DFT results

formula & symmetry & functional & remark & maximum zone-center phonon frequency (no LO-TO splitting) [1/cm] & measured \\
\hline
Al$_2$CuO$_4$ & I4$_1$/amd & DFT (r2SCAN) & without LO-TO splitting & 763 & - \\
PbTeF$_6$ & P2$_1$/c & DFT (r2SCAN) & without LO-TO splitting & 627 & - \\
TmN & Fm-3m & DFT (r2SCAN) & without LO-TO splitting & 197 & - \\
frolovite (CaB$_2$O$_8$H$_8$) & - & r2SCAN+rVV10 & without LO-TO splitting & 3752 & - \\
MgBa$_3$Si$_2$O$_8$ & P-3 & DFT (r2SCAN) & without LO-TO splitting & 984 & - \\
Ba2LuFeO6 & Fm-3m, no. 225 & r2SCAN+U & without LO-TO splitting & 660 & - \\
LaNb(PO4)2(SO4) & Cc & DFT (r2SCAN) & without LO-TO splitting & 1306 & - \\
ZnMg$_6$CuO$_8$ & P4/mmm & DFT (r2SCAN) & has imaginary modes; without LO-TO splitting & 617 & - \\
Hg2AsCl2 & C2/m & r2SCAN+rVV10 & without LO-TO splitting & 310 & - \\
FeTiO3 & Cc & r2SCAN+U & without LO-TO splitting & 757 & FeTiO3 (ilmenite, R-3): highest zone-centre phonon 681.7 cm⁻¹ (300 K, Raman spectroscopy) \\
ScNaS$_2$ & R-3m & DFT (r2SCAN) & without LO-TO splitting & 345 & - \\
Sn$_3$Sc$_5$ & P6$_3$/mcm & DFT (r2SCAN) & without LO-TO splitting & 281 & - \\
V$_5$MnO$_{12}$ & C2 & r2SCAN+U & without LO-TO splitting & 926 & - \\
Na2YbGeO4 & I-42m & DFT (r2SCAN) & without LO-TO splitting & 685 & - \\
Ag2SnTe2S & Cmc21 & r2SCAN+rVV10 & without LO-TO splitting & 286 & - \\
double perovskite MoNiSr$_2$O$_6$ & I4/m & PBEsol+U & without LO-TO splitting & 812 & - \\